DFT results

Within PW91, NbTaLiRbO6 [R3m, No. 160] (remark: doubtful: it includes the strain energy of another functional's geometry) is found to have a formation energy of -2.64 eV per atom.
Within PBE, intermetallic Li2Ag3In3 [Cm, No. 8] is found to have a formation energy of -0.19 eV per atom.
the barium tin zirconium oxide BaSnZr2O6 [Pmm2, No. 25] was studied in PBE, where its formation energy equals -2.83 eV per atom.
Within PBE, ordered Hg0.5Mg0.5Se [P3m1, No. 156] is found to have a formation energy of -0.80 eV per atom.
intermetallic CoCu3 [Pmm2, No. 25] was studied in RPBE (remark: doubtful: it includes the strain energy of another functional's geometry), where its formation energy equals 0.19 eV per atom.
Within LDA, AuAlCl4 [R-3m] is found to have a formation energy of -0.80 eV per atom.
ordered Mg0.25Zn0.75Se [Pmm2, No. 25] was studied in PBE, where its formation energy equals -0.84 eV per atom.
Within PBEsol, Ag6SbAsO8 [P23, No. 195] is found to have a formation energy of -0.53 eV per atom.
Within r2SCAN+rVV10, Ge2SbInSe5 [P3m1, No. 156] is found to have a formation energy of -0.33 eV per atom.
the molybdenum aluminum selenide Mo4AlSe8 [F-43m, No. 216] (relaxed from the Imm2 structure) was studied in SCAN (remark: doubtful: it includes the strain energy of another functional's geometry), where its formation energy equals -0.68 eV per atom.
Within SevenNet-0 (machine-learned potential), 4H-GeC (initial space group P63mc, form 1) is found to have a formation energy of 0.41 eV per atom.
the palladium platinum sulfide PdPtS2 [P-3m1, No. 164] was studied in SevenNet-0 (machine-learned potential), where its formation energy equals -0.18 eV per atom.
When AlRu (Pm-3m) is measured, the formation enthalpy is -124.1 kJ/mol (powder, direct synthesis calorimetry). Within r2SCAN, B2 AlRu [Pm-3m, No. 221] is found to have a formation energy of -0.72 eV per atom.
Within r2SCAN, the scandium aluminum antimonide ScAl2Sb3 [P-6m2, No. 187] (remark: doubtful: it includes the strain energy of another functional's geometry) is found to have a formation energy of -0.27 eV per atom.
Within SevenNet-l3i5 (machine-learned potential), the silver indium sulfide AgInS2 [R-3m, No. 166] is found to have a formation energy of -0.35 eV per atom.
Sc2ZnS2Se2 [Cmm2, No. 35] was studied in LDA, where its formation energy equals -1.28 eV per atom.
Within PET-OMat-S (machine-learned potential), Pb4S2SeTe [Cmmm, No. 65] is found to have a formation energy of -0.48 eV per atom.
Experimentally, Ta3Si (P42/n) has a formation enthalpy of -36.9 kcal/mol (298 K). Ta3Si [P42/n] was studied in PBEsol, where its formation energy equals -0.46 eV per atom.
the cerium tin oxide Ce3SnO8 [C2/m, No. 12] was studied in LDA (remark: doubtful: it includes the strain energy of another functional's geometry), where its formation energy equals -3.29 eV per atom.
MoNbSe2Te2 [P3m1, No. 156] was studied in PBE+D3(BJ), where its formation energy equals -0.53 eV per atom.
ReSTe [P-6m2, No. 187] was studied in LDA (remark: doubtful: it includes the strain energy of another functional's geometry), where its formation energy equals -0.09 eV per atom.
Within optB88-vdW, SnGe2Te3 [P1, No. 1] (P1 site ordering, fraction of unlike pairs = 50%) is found to have a formation energy of -0.20 eV per atom.
Within r2SCAN, YGeSbTe4 [I-4m2, No. 119] is found to have a formation energy of -0.54 eV per atom.
calcite-type AlBO3 was studied in PBEsol, where its formation energy equals -2.80 eV per atom.